MACE-MPA-0+D3(BJ) (machine-learned potential) run on OsNbLiGe (F-43m, No. 216) finished: formation enthalpy = -0.4 eV atom⁻¹
DFT (r2SCAN) run on Cr4Ga (I4/m) finished: average DOS within approximately ±0.2 eV of the Fermi level = 0.669 states/eV per atom
hybrid DFT (HSE06) run on V2ZrS2Se4 (C2/m, No. 12) finished: average DOS within approximately ±0.2 eV of the Fermi level = 0.169 states/eV per atom, spin polarization around the Fermi energy = 54.93 %, maximum site-projected spin moment = 1.288 μ_B
GW (G0W0@r2SCAN) run on hexagonal zinc telluride (P63mc, No. 186), shear strain of +1.12% between the [0001] and [1-100] directions finished: computed direct band gap = 2.519 eV; vs experiment: ZnTe (P63mc): band gap 2.3 eV (nanostructure, micro-photoluminescence of single nanowires at room temperature)
mBEEF run on Nb3TiTa2 (R-3m, No. 166) finished: formation enthalpy = 0.1 eV atom⁻¹
DFT (LDA) run on zinc-blende magnesium telluride, uniaxial [110] strain of -1.2% finished: E_strain = 0.574 meV atom⁻¹, uniaxial normal stress (compression negative) = -0.429 GPa
GW (G0W0@r2SCAN) run on LiVPtZn (F-43m), on the lattice of LiNbPtZn finished: computed bandgap = 0.6 eV
DFT-PBEsol run on LiNaSeO4 (I-4, No. 82) finished: static relative permittivity = 5
hybrid DFT (HSE06) run on tantalum digermanide (TaGe2) (P6222, No. 180), at 10 gigapascals finished: volume = 15 A^3/atom; vs experiment: TaGe2 (P6222) at ambient pressure: volume 15.79 Å³/atom (diffraction)
hybrid DFT (HSE06) run on GaCdPdBa (R3m, No. 160), uniaxial [0001] strain of +2% finished: computed bandgap = 0.0 eV
rMS-RPBEl run on calcium carbonate (CaCO3) (Imm2, No. 44) finished: formation enthalpy = -2.1 eV atom⁻¹; vs experiment: CaCO3 (R-3c): formation enthalpy -1207.6 kJ/mol (298 K)
EAM (force field) run on W5Ag (Cmmm) finished: bulk modulus B = 255 GPa
DFT-PBEsol run on AuAs (P-3m1, No. 164) finished: formation enthalpy = 0.0 eV atom⁻¹
DFT (r2SCAN) run on Ba2Te2SeS (P1, No. 1), (001) in-plane biaxial strain of +2.4%, no out-of-plane cell relaxation (remark: without LO-TO splitting) finished: highest Γ-point phonon frequency = 294 1/cm
AM05 run on InAgSb (P4/nmm, No. 129) finished: average DOS within approximately ±0.2 eV of the Fermi level = 0.423 states/eV per atom
DFT (LDA) run on La2SbAs (P4/mmm, No. 123) finished: volume = 30 A^3/atom
DFT (LDA) run on Cu2SiS3 (Imm2, No. 44), (010) in-plane biaxial strain of -0.75% finished: computed bandgap = 0.2 eV; vs experiment: unstrained Cu2SiS3 (Cc): band gap 2.56 eV (powder)
DFT (LDA) run on AlGaMgSeS2Te (P1, No. 1), (001) in-plane biaxial strain of +1.6% finished: volume = 24 A^3/atom
hybrid DFT (HSE06) run on Cu2ZnIn2Se4S (Cm) finished: computed bandgap = 1.0 eV
DFT (r2SCAN) run on SnZrBa2O6 (Fm-3m, No. 225), at 4.5 gigapascals finished: lowest Γ-point phonon frequency excluding acoustic modes (imaginary reported as negative) = 75.75 1/cm, mean electronic dielectric constant ε∞ = 4.261, polarization-averaged long-wavelength refractive index = 2.064, birefringence Δn (ne − no) = 0.000
PET-OMAD-S (machine-learned potential) run on CdNaCsS2 (I-4m2, No. 119) finished: formation enthalpy = -1.0 eV atom⁻¹
DFT (r2SCAN) run on Au4CuSn3 (Pmm2) finished: ρ = 11.73 g/cm^3, mean nearest-neighbor separation = 2.753 angstrom, unit cell dimension a = 4.303 angstrom, lattice constant c = 6.947 angstrom, average distance from the Cu site to its 6 nearest neighbors = 2.724 angstrom
DFT (r2SCAN) run on SrYGa4 (I-4m2) finished: average DOS within approximately ±0.2 eV of the Fermi level = 0.524 states/eV per atom
hybrid DFT (HSE06) run on CuRu2W (Fm-3m, No. 225) (remark: doubtful: it includes the strain energy of another functional's geometry) finished: formation enthalpy = 0.0 eV atom⁻¹